compound, space group, system, method, remark, result, experiment
As3N5, Imm2, +2.4% (100) biaxial strain, PBEsol, -, average volume per atom 11.9 Å³ per atom, -
CsCl-type SiRu, -, -, MACE-MPA-0 (machine-learned potential), -, isotropic shear modulus μ (Hill approximation) 119.2 GPa; modulus of elasticity (Hill average) 316.7 GPa; c11 548.8 GPa; c12 188.2 GPa; c44 89.78 GPa, -
SnGeBi4Se8, -, 2D sheet, PET-OMat-S+D3(BJ) (machine-learned potential), -, formation energy -0.32 eV/atom, -
NbSe2, -, "2D sheet, +2% uniaxial strain along the shortest lattice vector", PET-OMAD-S (machine-learned potential), -, "strain energy 2.291 meV atom⁻¹; σ2D (uniaxial, tensile positive) 1.111 N/m", -
FeF2, P42/mnm, constrained to the CoF2 lattice, PBEsol+U, -, max. atomic spin moment ms 3.808 μ_B, "unstrained FeF2 (P42/mnm): ordered moment 4 μB (for Fe, 23 K)"
B3Sb2As, Imm2, -, PBEsol, -, average volume per atom 16.4 Å³ per atom, -
CdHgS2, F-43m, -, Stillinger-Weber (force field), -, energy difference ΔE with respect to the R3m ordered configuration 0.003 meV atom⁻¹, -
ZrS, P63/mmc, -, PBE, -, average volume per atom 17.7 Å³ per atom, ZrS (P4/nmm): volume 19.88 Å³/atom (diffraction)
Cr2FeS2Se2, C2/m, -1.6% (001) biaxial strain, vdW-DF-C09, -, magnetization M 0.30 Bohr magnetons per atom, -
NbC, P63mc, constrained to the NbN lattice, PBE, -, density of electronic states g(E) within roughly 0.2 eV on either side of the Fermi level 0.637 states/eV per atom; Fermi-surface average of vF 4.544 10⁵ m/s, -
HfSiC2, P63mc, -, PBE0@PBE, -, calculated VBM–CBM gap 2.38 eV, -
TiHfSr2O6, P4/mmm, -1% strain applied along the [100] axis, PBEsol, doubtful, hole effective mass (harmonic mean over directions) 1.219 m_0, -